{"formula": "SnTiO4", "sg": "Cmmm", "xc": "GW (G0W0@LDA)", "computed electronic band gap [eV]": 3.40}
{"formula": "Al2YScN4", "sg": "Pm", "xc": "HSE06 hybrid DFT", "computed electronic band gap [eV]": 3.51}
{"formula": "Mn2P2S3Se3", "sg": "R3", "case": "(0001)-plane biaxial strain: +2%", "xc": "vdW-DF-cx", "computed electronic band gap [eV]": 0.99}
{"formula": "InAl2AsBi2", "sg": "Cm", "xc": "SCAN", "computed electronic band gap [eV]": 0.00}
{"formula": "WMoS2Se2", "sg": "Cm", "case": "-0.8% uniaxial strain along [010]", "xc": "GW (G0W0@PBE)", "computed electronic band gap [eV]": 1.18, "experiment": "WMoS2Se2 (alloy, P63/mmc): optical gap 1.74 eV (nanostructure, UV-Vis absorbance)"}
{"formula": "NbHfO4", "sg": "Pc", "xc": "HSEsol", "computed electronic band gap [eV]": 0.00}
{"formula": "ordered Si0.5Ge0.5O2", "sg": "P1", "case": "ordered P1 structure with 62% unlike-atom pairs", "xc": "RPBE+D3", "computed electronic band gap [eV]": 4.54}
{"formula": "SnCuAg2", "sg": "P21/m", "case": "(010)-plane biaxial strain: -1.5%", "xc": "SCAN", "computed electronic band gap [eV]": 0.00}
{"formula": "SnBa3O4", "case": "two-dimensional crystal, uniaxial strain of +2% parallel to the shortest primitive vector", "xc": "LAK", "computed electronic band gap [eV]": 0.56}
{"formula": "spinel Cr2FeO4", "xc": "r2SCAN+rVV10", "computed electronic band gap [eV]": 0.00, "experiment": "Cr2FeO4 (Fddd): band gap 2.5 eV (single crystal, 10 K, optical conductivity onset from reflectivity)"}
{"formula": "MgZn5O6", "sg": "R3", "xc": "BLYP", "computed electronic band gap [eV]": 1.33}
{"formula": "ZnMgSSe", "sg": "R3m", "case": "fixed CdZnSSe cell", "xc": "PW91", "computed electronic band gap [eV]": 1.79}
{"formula": "BiSb5Se2Te7", "case": "two-dimensional crystal", "xc": "HSE06 hybrid DFT", "computed electronic band gap [eV]": 0.98}
{"formula": "Hf2N2O", "sg": "C2/c", "xc": "HSE06@PBE", "computed electronic band gap [eV]": 3.37}
{"formula": "Sn2Pb2I7Br", "case": "two-dimensional crystal, biaxial strain ε_∥ = +4%", "xc": "HSE06 hybrid DFT", "computed electronic band gap [eV]": 2.63}
{"formula": "ordered MnS0.5Te0.5", "sg": "Pm", "case": "under uniaxial strain of -0.75% in the [100] direction", "xc": "HSE06 hybrid DFT", "computed electronic band gap [eV]": 1.21}
{"formula": "MgGe2O5", "sg": "Cmcm", "case": "under an applied pressure of 5 GPa", "xc": "BLYP", "computed electronic band gap [eV]": 2.57}
{"formula": "Ba2OTe", "sg": "R-3m", "xc": "DFT (PBEsol)", "computed electronic band gap [eV]": 0.93, "experiment": "Ba2OTe (P4/nmm): optical gap 2.93 eV (for light polarised perpendicular to c, at an unstated temperature, by optical absorption, on a thin flake of a single crystal)"}
{"formula": "GaFeLa2O6", "sg": "P4/mmm", "xc": "HSEsol", "computed electronic band gap [eV]": 0.00}
{"formula": "B2NP", "sg": "P3m1", "case": "+0.5% uniaxial strain along [1-100]", "xc": "B3PW91", "computed electronic band gap [eV]": 1.61}
{"formula": "6H-SiC", "sg": "P63mc", "case": "(0001)-plane biaxial strain: -1%", "xc": "HSE06@PBE", "computed electronic band gap [eV]": 2.93, "experiment": "unstrained SiC (6H, P63mc): band gap 3.03 eV (0 K, indirect)"}
{"formula": "monoclinic ZrO2", "xc": "DFT (PBEsol)", "computed electronic band gap [eV]": 3.57, "experiment": "band gap 5.3 eV"}
{"formula": "PbSnSi", "sg": "Cm", "case": "fixed SnGeSi cell", "xc": "DFT-LDA", "computed electronic band gap [eV]": 0.00}
{"formula": "ZnHg6SeTe6", "sg": "R3m", "xc": "optB88-vdW", "computed electronic band gap [eV]": 0.00}